DFT results

With r2SCAN+rVV10, we obtain for AlAs$_{2}$B$_{3}$N$_{2}$ (No. 25) (in the AlB$_{3}$N$_{2}$P$_{2}$ lattice) a computed bandgap energy of 0.00 eV.
With PBEsol, we obtain for GeSb$_{2}$Te$_{4}$ (No. 166) ((0001)-plane biaxial strain: +1%, cell clamped out of plane) a strain energy per atom of 1.985 meV/atom and a mean in-plane stress σ$_{∥}$ (positive = tensile) of 1.104 GPa.
Calculations on MgPt (No. 198) (under biaxial strain of -1% in the (001) plane) with PBE yield a D(E) averaged from about 0.2 eV below to about 0.2 eV above E$_{F}$ of 0.405 states/eV per atom, a strain energy per atom of 1.529 meV/atom and a mean in-plane stress σ$_{∥}$ (positive = tensile) of -1.522 GPa.
Calculations on PbSeTeZn (No. 160) with PBE yield a D$_{calc}$ of 6.711 g cm⁻³, a mean NN distance of 2.780 Å, a unit cell dimension a of 4.291 Å and a mean Zn-site bond distance (CN = 6) of 3.000 Å.
Experiment gives AgI (P63mc) a highest zone-centre phonon of 112 cm⁻¹ (nanostructure, Raman scattering). With PBE+D3(BJ), we obtain for tetragonal AgI (P4/nmm) (+3% biaxial strain in the (001) plane, other dimensions held) (remark: without LO-TO splitting) a top zone-centre optical mode of 114 cm-1.
As measured, MgS (Fm-3m) has a static permittivity of 11 (rock salt). With PBE+D3, we obtain for rock-salt MgS (No. 225) a static k value of 15.1.
Calculations on 2H-Ge (-1.5% [11$\bar{2}$0] uniaxial strain) with HSE06 yield a computed E$_{g}$^dir of 0.330 eV.
Calculations on ordered Hf$_{0.5}$Zr$_{0.5}$O$_{2}$ (No. 166) (at 4 GPa) with PBEsol yield a volume change of -1.472 %.
With LDA, we obtain for Cu3Al (Pmmn) (+1% biaxial strain in the (010) plane) a D(E) averaged from about 0.2 eV below to about 0.2 eV above E$_{F}$ of 0.329 states/eV per atom.
With HSE06@PBE, we obtain for HfSi2O6 (C222) (at 2 GPa) a computed E$_{g}$^dir of 6.997 eV.
Calculations on Ba$_{2}$HfO$_{8}$Si$_{2}$ (No. 100) with MACE-MPA-0 (machine-learned potential) yield a formation enthalpy of -3.25 eV/atom.
Calculations on ordered W$_{0.25}$Mo$_{0.75}$ (No. 10) with PBEsol yield a volume of 15.4 A^3/atom.
Calculations on ordered Mg$_{0.5}$Cd$_{0.25}$Zn$_{0.25}$Se (No. 166) with MACE-MPA-0 (machine-learned potential) yield a minimum optical phonon frequency ω$_{min}$ at the Γ point (imaginary modes negative) of 40.48 cm-1.
With rev-vdW-DF2, we obtain for ordered W$_{0.5}$Mo$_{0.5}$Te$_{2}$ (No. 12) (-1.6% [001] uniaxial strain) a largest Mo–ligand distance in the first coordination shell of 2.732 Å and a mean transverse strain ε$_{trans}$ of 0.326 %.
Calculations on ordered Sr$_{0.875}$Ca$_{0.125}$ZrO$_{3}$ (No. 221) with PBE yield a unit cell dimension a of 8.341 Å, a D$_{calc}$ of 5.058 g cm⁻³ and a mean NN distance of 2.256 Å.
In experiments on unstrained Mg3Al2N4 (hexagonal), the density is 3.05 g/cm³. With PBEsol, we obtain for Mg3Al2N4 (C2/c) (-1.5% biaxial strain in the (010) plane) a unit cell dimension a of 9.712 Å, a lattice parameter b of 7.367 Å, a cell parameter along the c axis of 5.348 Å, a D$_{calc}$ of 3.175 g cm⁻³, a mean NN distance of 1.967 Å and a shortest N–X distance (X in the first shell) of 1.853 Å.
With PBEsol, we obtain for La$_{2}$MnO$_{6}$V (No. 225) (remark: not the ground state; doubtful) a magnetic moment per atom of 0.21 Bohr magnetons per atom.
Calculations on cubic perovskite O$_{3}$SnTi with B3LYP yield a computed E$_{g}$^dir of 2.435 eV.
With PBEsol, we obtain for TaMo2N3 (P-6m2) (-1% uniaxial strain along [0001]) a mean transverse strain ε$_{trans}$ of 0.268 %.
Calculations on ordered SrTe$_{0.75}$Se$_{0.25}$ (No. 221) (in the Ca$_{4}$Te$_{3}$Se lattice) with PBE yield a computed E$_{g}$^dir of 1.576 eV.
Calculations on B2 AlCo (No. 221) with AM05 yield a volume of 11.2 A^3/atom.
With PBE, we obtain for Ba$_{2}$Br$_{2}$O (No. 65) (remark: doubtful) a harmonic mean of the directional hole effective masses of 2.529 m0.
Calculations on Ga4Se3S (P3m1) (+3.6% shear strain between [11-20] and [0001]) with r2SCAN+D3(BJ) (remark: doubtful) yield a conduction-band effective mass of 0.20 m0.
Calculations on ordered Nb$_{0.8}$Ta$_{0.2}$N (No. 12) with HSE06 yield a computed bandgap energy of 0.00 eV.
Calculations on Ge$_{7}$Si$_{5}$ (No. 156) (under biaxial strain of +1.5% in the (10$\bar{1}$0) plane) with PBEsol yield a volume of 22.2 A^3/atom.
With r2SCAN, we obtain for Ru$_{2}$TaV (No. 123) a unit cell dimension a of 2.944 Å, a cell parameter along the c axis of 6.738 Å, a D$_{calc}$ of 12.35 g cm⁻³, a mean NN distance of 2.615 Å, a shortest Ru–X distance (X in the first shell) of 2.547 Å and a largest Ru–ligand distance in the first coordination shell of 2.944 Å.
Calculations on Sn3S5Se (P3m1) (-1.5% biaxial strain in the (0001) plane) with PBE+D3(BJ) yield a strain perpendicular to the (0001) plane of 1.330 %.
Calculations on NbO$_{6}$RuSr$_{2}$ (No. 123) with PBE yield a unit cell dimension a of 4.027 Å, a cell parameter along the c axis of 7.960 Å, a D$_{calc}$ of 5.983 g cm⁻³ and a mean NN distance of 2.134 Å.
With PBE, we obtain for an ultrathin sheet of NbSe$_{2}$ (in the NbS$_{2}$ lattice) a minimum optical phonon frequency ω$_{min}$ at the Γ point (imaginary modes negative) of 127.0 cm-1.
Calculations on an ultrathin sheet of HfSTe with PET-MAD-S 1.6 (machine-learned potential) (remark: without LO-TO splitting) yield a top zone-centre optical mode of 282 cm-1.
Calculations on 3C-CSi (+3.6% [110] uniaxial strain) with MACE-MPA-0 (machine-learned potential) yield a strain energy per atom of 16.27 meV/atom and a uniaxial stress (tension positive) of 13.59 GPa.
With vdW-DF-cx, we obtain for Ge$_{2}$NiPt (No. 11) a formation enthalpy of -0.34 eV/atom.